{"compound": "W2TiMoS8", "space_group": "Pmm2", "method": "r²SCAN+D3(BJ)", "a-axis length [Å]": 3.193, "unit cell dimension b [Å]": 12.22, "lattice parameter c [Å]": 5.578}
{"compound": "monoclinic Cu2UP2O10", "space_group": "C2/m, #12", "system": "substitutional Cl impurity at the O site (Cl_{O}) (site 4 of 4), on 1 of 20 sublattice sites", "method": "PBEsol", "a-axis length [Å]": 14.30, "unit cell dimension b [Å]": 5.867, "lattice parameter c [Å]": 5.088, "mean distance between the dopant and the closest atom [Å]": 2.066, "per-atom volume change ΔV/V0 [%]": 4.108}
{"compound": "orthorhombic AgAu5Sc6", "space_group": "Cmmm, #65", "method": "r2SCAN", "a-axis length [Å]": 4.781, "unit cell dimension b [Å]": 14.48, "lattice parameter c [Å]": 6.748, "mass density [g/cm3]": 9.683, "mean nearest-neighbour distance [Å]": 2.859, "shortest nearest-neighbor distance [Å]": 2.813}
{"compound": "Hf3S4SeTe", "space_group": "Cm", "method": "HSE06+D3", "a-axis length [Å]": 19.14, "unit cell dimension b [Å]": 3.692, "lattice parameter c [Å]": 6.339, "mass density [g/cm3]": 6.451, "mean nearest-neighbour distance [Å]": 2.573, "β (conventional cell) [°]": 90.27}
{"compound": "orthorhombic ZnSiO3", "space_group": "Ibam, #72", "system": "substitutional Nb impurity at the Zn site (Nb_{Zn}), x_Nb = 25%", "method": "PBEsol", "a-axis length [Å]": 8.932, "unit cell dimension b [Å]": 11.22, "lattice parameter c [Å]": 5.588, "mean dopant–neighbour distance over the 4 closest atoms [Å]": 2.089, "per-atom volume change ΔV/V0 [%]": -0.184}
{"compound": "monoclinic Ga2Ni4La2Ca", "space_group": "C2/m, #12", "system": "substitutional Mn impurity at the Ni site (Mn_{Ni}) (4-fold site), on 1 of 12 sublattice sites", "method": "r2SCAN", "a-axis length [Å]": 10.33, "unit cell dimension b [Å]": 4.206, "lattice parameter c [Å]": 8.221, "mean dopant–neighbour distance over the 4 closest atoms [Å]": 2.599, "per-atom volume change ΔV/V0 [%]": 1.512}
{"compound": "Ag2CdSiS2Se2", "space_group": "Fmm2", "method": "r2SCAN", "a-axis length [Å]": 7.942, "unit cell dimension b [Å]": 8.171, "lattice parameter c [Å]": 11.80}
{"compound": "spinel GeCu2O4", "space_group": "I41/amd", "method": "r2SCAN", "remark": "not the ground state", "a-axis length [Å]": 5.563, "lattice parameter c [Å]": 9.749, "experiment": "a = 5.594, c = 9.362 Å (50 K, neutron powder diffraction)"}
{"compound": "MgCdZn4Te6", "space_group": "Pmm2", "method": "r2SCAN", "a-axis length [Å]": 4.405, "unit cell dimension b [Å]": 4.405, "lattice parameter c [Å]": 18.84}
{"compound": "tetragonal InZr4Ge", "space_group": "P4/mcc, #124", "system": "substitutional Cd impurity at the In site (Cd_{In}), x_Cd = 25%", "method": "r2SCAN", "a-axis length [Å]": 6.805, "lattice parameter c [Å]": 5.551, "mean dopant–neighbour distance over the 10 closest atoms [Å]": 2.967, "per-atom volume change ΔV/V0 [%]": -0.216}
{"compound": "monoclinic Y2Si2O7", "space_group": "P2_1/m, #11", "system": "substitutional Nb impurity at the Si site (Nb_{Si}) (site 2 of 2), on 1 of 8 sublattice sites", "method": "HSE06", "a-axis length [Å]": 5.165, "unit cell dimension b [Å]": 8.042, "lattice parameter c [Å]": 7.355, "mean dopant–neighbour distance over the 4 closest atoms [Å]": 1.896, "per-atom volume change ΔV/V0 [%]": 1.653}
{"compound": "NbW2S5Te", "space_group": "Cm", "method": "r²SCAN+D3(BJ)", "a-axis length [Å]": 12.74, "unit cell dimension b [Å]": 3.296, "lattice parameter c [Å]": 9.977, "mass density [g/cm3]": 6.996, "mean nearest-neighbour distance [Å]": 2.444, "β (conventional cell) [°]": 122.0}
{"compound": "tetragonal SnCd4S5", "space_group": "I4/mmm, #139", "method": "r2SCAN", "a-axis length [Å]": 3.918, "lattice parameter c [Å]": 27.46}
{"compound": "orthorhombic GaAu4La2Ge3", "space_group": "C222, #21", "system": "substitutional Sn impurity at the Ge site (Sn_{Ge}) (4-fold site), on 1 of 9 sublattice sites", "method": "r2SCAN", "a-axis length [Å]": 6.285, "unit cell dimension b [Å]": 6.291, "lattice parameter c [Å]": 10.73, "mean dopant–neighbour distance over the 4 closest atoms [Å]": 2.728, "per-atom volume change ΔV/V0 [%]": 1.278}
{"compound": "tetragonal Ni2Rh4Ti2B", "space_group": "I4/mmm, #139", "system": "substitutional vanadium impurity at the Ti site, on 1 of 8 sublattice sites", "method": "r2SCAN", "a-axis length [Å]": 5.543, "lattice parameter c [Å]": 7.358, "mean dopant–neighbour distance over the 12 closest atoms [Å]": 2.685, "per-atom volume change ΔV/V0 [%]": -0.346}
{"compound": "Pd2AuSi4", "space_group": "R-3m", "system": "Ge substituting for Si (7-fold site), 1 in 28", "method": "r2SCAN", "a-axis length [Å]": 3.890, "lattice parameter c [Å]": 26.32, "mean dopant–neighbour distance over the 7 closest atoms [Å]": 2.605, "per-atom volume change ΔV/V0 [%]": 0.402}
{"compound": "tetragonal MnTe", "space_group": "I-4m2, #119", "system": "substitutional Bi impurity at the Te site (Bi_{Te}), on 1 of 16 sublattice sites", "method": "PBEsol", "a-axis length [Å]": 4.362, "lattice parameter c [Å]": 6.076, "mean dopant–neighbour distance over the 4 closest atoms [Å]": 2.728, "per-atom volume change ΔV/V0 [%]": 0.006}
{"compound": "tetragonal Au2Mg4Ca", "space_group": "P4_2/mnm, #136", "method": "r2SCAN", "a-axis length [Å]": 8.297, "lattice parameter c [Å]": 4.458}
{"compound": "trigonal Nb2C", "space_group": "P-3m1, #164", "system": "substitutional As impurity at the Nb site (As_{Nb}), on 1 of 18 sublattice sites", "method": "r2SCAN", "a-axis length [Å]": 3.114, "lattice parameter c [Å]": 5.061, "mean dopant–neighbour distance over the 3 closest atoms [Å]": 2.614, "per-atom volume change ΔV/V0 [%]": 0.423}
{"compound": "trigonal PdTe2", "space_group": "P-3m1, #164", "system": "substitutional Pt impurity at the Pd site (Pt_{Pd}), on 1 of 9 sublattice sites", "method": "r2SCAN", "a-axis length [Å]": 4.069, "lattice parameter c [Å]": 5.242, "mean dopant–neighbour distance over the 6 closest atoms [Å]": 2.699, "per-atom volume change ΔV/V0 [%]": 0.340}
{"compound": "monoclinic Ge2S3Se", "space_group": "Cm, #8", "system": "substitutional Te impurity at the Se site (Te_{Se}), on 1 of 6 sublattice sites", "method": "r²SCAN+D3(BJ)", "a-axis length [Å]": 10.78, "unit cell dimension b [Å]": 5.937, "lattice parameter c [Å]": 6.094, "mean dopant–neighbour distance over the 2 closest atoms [Å]": 2.557, "per-atom volume change ΔV/V0 [%]": 1.622}
{"compound": "rhombohedral AlCrIn2O6", "space_group": "R3, #146", "system": "substitutional F impurity at the O site (F_{O}) (site 2 of 2), x_F = 8.33%", "method": "PBEsol", "a-axis length [Å]": 5.259, "lattice parameter c [Å]": 13.53, "mean dopant–neighbour distance over the 4 closest atoms [Å]": 2.232, "per-atom volume change ΔV/V0 [%]": 2.316}
{"compound": "Y2SSeH2", "space_group": "P-3m1", "method": "HSE06", "a-axis length [Å]": 3.793, "lattice parameter c [Å]": 7.598, "mass density [g/cm3]": 5.102, "mean nearest-neighbour distance [Å]": 2.424, "shortest nearest-neighbor distance [Å]": 2.190}
{"compound": "In4Ga2TeSe5", "space_group": "P3m1", "system": "Ge substituting for Ga (next to 1 In and 3 Se), 1 in 6", "method": "r²SCAN+D3(BJ)", "a-axis length [Å]": 4.008, "lattice parameter c [Å]": 25.05, "mean dopant–neighbour distance over the 4 closest atoms [Å]": 2.655, "per-atom volume change ΔV/V0 [%]": 0.817}
{"compound": "rhombohedral LiK5Sb2", "space_group": "R-3m, #166", "method": "r2SCAN", "a-axis length [Å]": 5.988, "lattice parameter c [Å]": 29.27}
{"compound": "CdSnSiO5", "space_group": "C2/c", "system": "Ga substituting for Si, 1 in 4", "method": "r2SCAN", "a-axis length [Å]": 6.783, "unit cell dimension b [Å]": 8.799, "lattice parameter c [Å]": 7.361, "mean dopant–neighbour distance over the 4 closest atoms [Å]": 1.833, "per-atom volume change ΔV/V0 [%]": 1.828}
{"compound": "TiCoAl2", "system": "(11-20) film, about 8 Å thick (on the ordered crystal's own axes)", "method": "PBEsol", "a-axis length [Å]": 4.789, "unit cell dimension b [Å]": 8.669, "mean nearest-neighbour distance [Å]": 2.466, "thickness t measured between outermost atomic centres [Å]": 7.051}
{"compound": "tetragonal Ta3HfC4", "space_group": "I4/mmm, #139", "method": "r2SCAN", "a-axis length [Å]": 4.499, "lattice parameter c [Å]": 9.004}
{"compound": "rhombohedral Mn3Y3S8", "space_group": "R-3m, #166", "method": "PBEsol", "remark": "not the ground state", "a-axis length [Å]": 7.630, "lattice parameter c [Å]": 18.28}
{"compound": "orthorhombic Cu3AsS2Se2", "space_group": "Fmm2, #42", "system": "substitutional W impurity at the As site (W_{As}), on 1 of 4 sublattice sites", "method": "r2SCAN", "a-axis length [Å]": 7.609, "unit cell dimension b [Å]": 7.727, "lattice parameter c [Å]": 10.78, "mean dopant–neighbour distance over the 4 closest atoms [Å]": 2.305, "per-atom volume change ΔV/V0 [%]": 0.495}
{"compound": "monoclinic SnSi5N8", "space_group": "Pm, #6", "system": "substitutional In impurity at the Si site (In_{Si}) (site 5 of 5), on 1 of 10 sublattice sites", "method": "r2SCAN", "a-axis length [Å]": 7.860, "unit cell dimension b [Å]": 3.026, "lattice parameter c [Å]": 7.948, "mean dopant–neighbour distance over the 4 closest atoms [Å]": 2.064, "per-atom volume change ΔV/V0 [%]": 4.998}
{"compound": "orthorhombic GeSi15", "space_group": "Pmm2, #25", "method": "PBEsol", "a-axis length [Å]": 3.855, "unit cell dimension b [Å]": 7.712, "lattice parameter c [Å]": 10.87}